DFT results

CrF₂ (space group P2₁/c, #14); BLYP; spin moment per Cr atom 3.02 μB [measured: ordered moment = 3.6 μB (for Cr, give or take 0.2, at 1.9 K, by neutron diffraction, on a powder)]